First-principles data

According to DFT (PBEsol), body-centered cubic V has a calculated band gap of 0.00 eV. In the lab, it shows a band gap of 0 eV (a metal, no gap).
According to PBE+rVV10L, hcp Ag (P6₃/mmc) (under an applied pressure of 4.5 GPa) has a lowest optical phonon at the zone centre (negative if imaginary) of 71.43 cm⁻¹.
According to GFN1-xTB (tight binding), ordered Sn₀.₃₇₅Si₀.₆₂₅ (P4̄3m) has a shear modulus (Hill average) of 25.63 GPa, a Young's modulus (Hill average) of 68.79 GPa, a highest zone-centre vibration of the computed cell of 436.4 cm⁻¹, an energy of mixing from Sn and Si in the Fd-3m structure of 145.1 meV/atom, a Poisson's ratio (Hill average) of 0.342 and a Vickers hardness (empirical estimate) of 3.869 GPa.
At the vdW-DF-cx level, LiRhIn2 (Fm-3m) shows a volume of 17.1 Å³/atom.